Calculated properties

Li9Ir5Ga4 (P-3m1) was studied in DFT (r2SCAN), where its mass density equals 9.21 g/cm³, its formation energy ΔEcp relative to the most competing phases equals 50 meV/atom, its cohesive energy equals 3.77 eV atom⁻¹ and its density of states at the Fermi level equals 0.25 per eV per atom.
OsMgLi3O5 (#15) was studied in DFT (r2SCAN), where its total magnetic moment per atom equals 0.30 μB/atom.
Within PBE+U, VCrLiO3 (#5) is found to have an E_f of -2.27 eV atom⁻¹.
Cs2PdBr4 (cesium tetrabromopalladate(II)) (#64) was studied in DFT (r2SCAN), where its mass density equals 4.37 g/cm³, its formation energy ΔEcp relative to the most competing phases equals -21 meV/atom and its cohesive energy equals 2.93 eV atom⁻¹.
KBa2Cu3As3 (P-62m) was studied in DFT (PBE), where its theoretical Eg equals 0.00 eV.
TlPtLi3 (#160) was studied in DFT (PBEsol), where its mass density equals 8.74 g/cm³ and its density of states at the Fermi level equals 0.31 per eV per atom.
In the lab, Sn2Pt2Ce (P4/nmm) shows a volume of 21.79 Å³/atom (diffraction). Sn2Pt2Ce (#129) was studied in DFT (r2SCAN), where its V/N equals 22.5 Å^3/atom.
Within DFT (r2SCAN), GaFeRbAs2 (#119) is found to have a mass density of 4.97 g/cm³, a formation energy ΔEcp relative to the most competing phases of 94 meV/atom, a cohesive energy of 3.16 eV atom⁻¹ and a density of states at the Fermi level of 0.19 per eV per atom.
Within hybrid DFT (HSE06), SnHfCl6 (#163) is found to have a theoretical smallest valence-to-conduction band separation at the same k-point of 3.42 eV.
Within DFT (r2SCAN), RhPt2 (Pnma) is found to have an E_f of -0.01 eV atom⁻¹.
Ru2Sc3Si3 (#193) was studied in DFT (r2SCAN), where its E_f equals -0.70 eV atom⁻¹.
Ag2TlPSe4 (#121) was studied in r2SCAN+rVV10, where its mass density equals 6.35 g/cm³, its formation energy ΔEcp relative to the most competing phases equals 12 meV/atom and its cohesive energy equals 3.11 eV atom⁻¹.
Within G0W0 with the Bethe-Salpeter equation (from r2SCAN), BeLiBO3 (#9) (remark: estimated for the indirect exciton, with the direct one at 10.61 eV) is found to have a theoretical optical energy gap from BSE on top of G0W0 of 10.35 eV.
Within hybrid DFT (HSE06), Hf11Ge5O32 (P2) is found to have a theoretical smallest valence-to-conduction band separation at the same k-point of 5.75 eV, a bandgap calculated with spin–orbit coupling (SOC) of 5.66 eV, a mass density of 8.84 g/cm³ and a formation energy ΔEcp relative to the most competing phases of 58 meV/atom.
When HgAg2S2 (P21/c) is measured, the density is 7.85 g/cm³ (imiterite). Within DFT (PBE), imiterite (HgAg2S2) is found to have a mass density of 7.49 g/cm³, a formation energy ΔEcp relative to the most competing phases of 33 meV/atom and a cohesive energy of 2.34 eV atom⁻¹.
Within DFT (r2SCAN), W2Ir3B5 (Imm2) is found to have a total magnetic moment per atom of 0.00 μB/atom.